1. Zn2STe (space group P3m1), -2.25% biaxial strain in the (11-20) plane: DFT (PBEsol) average volume per atom 23 A^3/atom
2. wurtzite GaSb (space group P63mc): RPBE (remark: doubtful) C44 22.38 GPa, Voigt-Reuss-Hill Poisson ratio ν_VRH 0.230, empirical-model Hv 3.991 GPa, polycrystalline longitudinal sound velocity 3.836 km s⁻¹, polycrystalline transverse sound velocity 2.271 km s⁻¹, Debye temperature derived from elastic moduli 238.3 K [experiment: GaSb (F-43m): Knoop hardness 4.41 GPa, longitudinal speed of sound 4.26 km/s (298 K), transverse speed of sound 2.52 km/s, Debye temperature 265 K (bulk value); GaSb (sphalerite, F-43m): Poisson's ratio 0.3]
3. Pt₂Pd₂GeSi₃ (space group Pm), -3% equibiaxial strain in (001): DFT-LDA unit-cell parameter a 5.399 Å, b-axis length 3.452 Å, lattice constant c 6.181 Å, calculated density 10.95 g/cm³, mean nearest-neighbour (NN) spacing 2.402 Å, smallest first-neighbour distance of germanium 2.475 Å
4. V₂TaNbO₈ (space group C2/m), under uniaxial strain of +1.5% in the [100] direction: MACE-MPA-0 (machine-learned potential) strain energy Es 0.940 meV/atom, uniaxial stress (tension positive) 1.762 GPa
5. Ba₄Y₂ScGaSe₁₀ (space group Cm): PET-OMat-S (machine-learned potential) (remark: without LO-TO splitting) highest Γ-point phonon frequency 311 cm^-1
6. InGaPAs (space group P3m1), at 4 GPa: PET-OMAD-S (machine-learned potential) lowest Γ-point phonon frequency excluding acoustic modes (imaginary reported as negative) 41.91 cm^-1
7. W₃ZrO₈ (space group P2/m): DFT (r2SCAN) E_f -2.3 eV atom⁻¹
8. Ga₄As₃P (space group Cm), -3% equibiaxial strain in (001): DFT (PBEsol) hole effective mass (harmonic mean over directions) 0.160 m0, strain energy Es 18.89 meV/atom, mean biaxial stress (tension positive) -4.663 GPa